{"formula": "Mo3 Ti1", "sg": "P4/mmm, tetragonal", "xc": "DFT-r2SCAN", "volume per atom [Å3/atom]": 15.7}
{"formula": "Bi1 Ge1 Se1 Te2", "sg": "C2, monoclinic", "case": "-1% biaxial strain in the (001) plane", "xc": "rVV10", "ΔE vs. the undeformed cell [meV per atom]": 1.344, "mean in-plane normal stress in the tension-positive convention [GPa]": -0.656}
{"formula": "Cu1 In1 Sn1", "sg": "R3̄m, rhombohedral", "xc": "DFT-PBEsol", "remark": "without LO-TO splitting", "ω_max(Γ) [cm⁻¹]": 160}
{"formula": "C40 MoSi₂", "case": "+3.6% shear strain between [1-100] and [0001]", "xc": "PBEsol0", "theoretical min. direct gap [eV]": 1.782}
{"formula": "NiPd3O4", "sg": "Fmmm", "xc": "SCAN+rVV10", "DOS near E_F (about ±0.4 eV) [states/eV per atom]": 0.275}
{"formula": "MnFeCo6B4", "sg": "Amm2", "xc": "DFT-HSE06", "theoretical E_g [eV]": 0.00}
{"formula": "F6 Ni1 Sc1", "sg": "R3̄, rhombohedral", "case": "at 6 GPa", "xc": "PET-OMat-S (machine-learned potential)", "lowest optical-branch frequency at the BZ center (negative for an imaginary mode) [cm⁻¹]": 142.6}
{"formula": "F6 Sb1 Sc1", "sg": "R3̄, rhombohedral", "xc": "PET-MAD-S 1.6+D3(BJ) (machine-learned potential)", "remark": "doubtful: it relaxed to a cell whose proportions differ from the given one's by over 8%", "incompressibility [GPa]": 19}
{"formula": "Au6AgPd", "sg": "Cmmm", "xc": "DFT-PBEsol", "DOS near E_F (about ±0.2 eV) [states/eV per atom]": 0.321, "G_Hill [GPa]": 33.53, "polycrystalline Young's modulus (Hill) [GPa]": 94.48, "Hill-averaged Poisson ratio": 0.409, "v_L (polycrystal) [km s⁻¹]": 3.532, "speed of sound (shear waves, polycrystal) [km s⁻¹]": 1.385}
{"formula": "Bi1 Cs1 Li2", "sg": "Pmmn, orthorhombic", "xc": "DD-RSH-CAM", "theoretical E_g [eV]": 1.16}
{"formula": "Sc2PBi", "sg": "P63/mmc", "case": "at 1.5 GPa", "xc": "vdW-DF-cx", "lowest optical-branch frequency at the BZ center (negative for an imaginary mode) [cm⁻¹]": 52.77}
{"formula": "Mn1 Te2", "sg": "P3̄m1, trigonal", "xc": "PBEsol+DMFT", "long-time d-shell moment in the paramagnet (maximum over sites) [μ_B]": 3.323, "largest instantaneous d-shell magnetic moment [μ_B]": 3.518}
{"formula": "Ge1 Mo1 O8 Y2", "sg": "I4̄, tetragonal", "xc": "DFT-r2SCAN", "frequency of the highest optical mode at Γ in the computed cell [cm⁻¹]": 881.6}
{"formula": "Ag1 Au1 C2 Ir2 Lu4", "sg": "I4/mmm, tetragonal", "xc": "PBEsol+SOC", "volume per atom [Å3/atom]": 17.5}
{"formula": "Ba1 Si2", "sg": "P6/mmm, hexagonal", "case": "-1% biaxial strain in the (11-20) plane", "xc": "M06-SX", "DOS near E_F (about ±0.2 eV) [states/eV per atom]": 0.438, "Fermi velocity averaged over the Fermi surface [10⁵ m/s]": 8.544, "ΔE vs. the undeformed cell [meV per atom]": 1.293, "mean in-plane normal stress in the tension-positive convention [GPa]": -0.862}
{"formula": "ZrRh", "sg": "Pnma", "xc": "rMS-RPBEl", "volume per atom [Å3/atom]": 18.1, "experiment": "volume 19.66 Å³/atom (diffraction)"}
{"formula": "Fe3 V1", "sg": "Pm3̄m, cubic", "xc": "DFT (LDA)", "remark": "without LO-TO splitting", "ω_max(Γ) [cm⁻¹]": 319}
{"formula": "black P", "sg": "Cmce, orthorhombic", "case": "-2.25% uniaxial strain along [100]", "xc": "SCAN+rVV10", "volume per atom [Å3/atom]": 19.5, "experiment": "unstrained P (Cmce): volume 19.03 Å³/atom (293 K, diffraction)"}
{"formula": "Cd4MgBeSe5Te", "sg": "Cm", "xc": "DFT-r2SCAN", "average electron effective mass [m_0]": 0.15}
{"formula": "Cl6 Cs1 Mo1 Na1", "sg": "P312, trigonal", "case": "+1.2% biaxial strain in the (0001) plane", "xc": "r2SCAN+rVV10", "magnetic moment [μ_B/atom]": 0.22}
{"formula": "Ag1 Ga1 Se2", "sg": "P4̄m2, tetragonal", "case": "+0.8% uniaxial strain along [110]", "xc": "LAK", "volume per atom [Å3/atom]": 26.3, "experiment": "unstrained Ag1 Ga1 Se2 (I-42d): volume 24.26 Å³/atom (diffraction)"}
{"formula": "Al4 As4 Ca1 Se1", "sg": "R3m, rhombohedral", "xc": "GW (G0W0@r2SCAN)", "theoretical E_g [eV]": 2.21}
{"formula": "ordered Mo₀.₂₅W₀.₇₅O₃", "sg": "P1, triclinic", "xc": "DFT-PBEsol", "frequency of the highest optical mode at Γ in the computed cell [cm⁻¹]": 1052, "mixing energy relative to WO₃ and MoO₃ in the P21/c structure [meV per atom]": 2.640}
{"formula": "IrAg3", "sg": "Pm-3m", "xc": "DFT-PBEsol", "volume per atom [Å3/atom]": 15.9}
{"formula": "O8 Sn1 Zr3", "sg": "I4̄2m, tetragonal", "xc": "DFT-r2SCAN", "volume per atom [Å3/atom]": 11.4}
{"formula": "N4 Ru2 Ti1 Zr1", "sg": "Pmmm, orthorhombic", "xc": "DFT-PBEsol", "volume per atom [Å3/atom]": 10.1}
{"formula": "Au1 Pt1", "sg": "P6₃/mmc, hexagonal", "xc": "revTPSS", "DOS near E_F (about ±0.2 eV) [states/eV per atom]": 0.577, "Fermi velocity averaged over the Fermi surface [10⁵ m/s]": 6.428}
{"formula": "Ge1 In1 S1 Sb1", "sg": "P3m1, trigonal", "xc": "rev-vdW-DF2", "lowest optical-branch frequency at the BZ center (negative for an imaginary mode) [cm⁻¹]": 41.61}
{"formula": "Cu1 Ga1 S1 Te1", "sg": "I2₁2₁2₁, orthorhombic", "xc": "r2SCAN+D3(BJ)-ATM", "hole effective mass m_h* harmonically averaged over directions [m_0]": 0.246}
{"formula": "rock-salt ScSe", "case": "+1.5% biaxial strain in the (110) plane", "xc": "DFT-HSE06", "remark": "without LO-TO splitting", "ω_max(Γ) [cm⁻¹]": 247}
{"formula": "orthorhombic perovskite BaTiO₃", "xc": "DFT-r2SCAN", "length of lattice vector a [angstrom]": 3.964, "b-axis lattice constant [angstrom]": 5.715, "c-axis lattice parameter [angstrom]": 5.748, "crystal density [g/cm3]": 5.948, "mean NN distance [angstrom]": 2.064, "distance from barium to the closest atom in its first coordination shell [angstrom]": 2.770, "experiment": "a = 3.983, b = 5.675, c = 5.692 Å (neutron diffraction, on the paper's own axes); BaTiO3 (P4mm): density 6.017 g/cm³ (theoretical (fully dense) density)"}
{"formula": "Ga4 Ta1 V3", "sg": "Cm, monoclinic", "xc": "DFT-PBEsol", "volume per atom [Å3/atom]": 14.3}